| formula | space group | case | theory | remark | result | experiment |
|---|---|---|---|---|---|---|
| chalcopyrite CuGaSe2 | I-42d | (110) surface, 11.9 Å film | PBE | - | theoretical smallest valence-to-conduction band gap at the same k-point 0.933 eV | bulk CuGaSe2 (chalcopyrite, I-42d): band gap 1.68 eV |
| InGaSSe | No. 160 | isolated sheet, 2 layers | PBE+D3(BJ) | doubtful | electron affinity χ 4.0 eV | - |
| In5P2As2Sb | No. 119 | (100) slab, 4.3 Å film | PBE | - | theoretical smallest valence-to-conduction band gap at the same k-point 1.123 eV | - |
| cesium tantalum telluride (CsTaTe3) | No. 194 | - | WC | - | electronic DOS in a window of about ±0.2 eV centered on the Fermi energy 0.460 states/eV per atom | - |
| rock-salt MgS | No. 225 | (001) slab, 7.8 Å film | PBEsol | - | average nearest-neighbor distance 2.542 Å; extent of the slab's atomic coordinates along the surface normal 5.309 Å; shortest interatomic distance 2.491 Å | - |
| SnPtS2Se2 | No. 156 | P_Se (site 1 of 2), 1 in 8 | HSE06 | doubtful: the step to a band edge, which was taken from another method's bands, may not hold here | theoretical width of the largest electronic gap close to EF 0.691 eV; theoretical occupied-unoccupied gap 0.000 eV | - |
| chalcopyrite CuInSe2 | - | (110) slab, 8.2 Å film | revPBE+D3 | - | ionisation energy 4.9 eV | CuInSe2 (I-42d): ionisation energy 5.65 eV (single crystal, (011) face, photoelectron spectroscopy) |
| PbSn3O8 | Cmmm | - | HSE06@PBE | - | theoretical band gap Eg 1.9 eV | - |